Simulation summary

r²SCAN run on cubic K2SnCl6 finished: volume per atom = 27.8 Å^3/atom; vs measured: volume 27.45 Å³/atom (diffraction)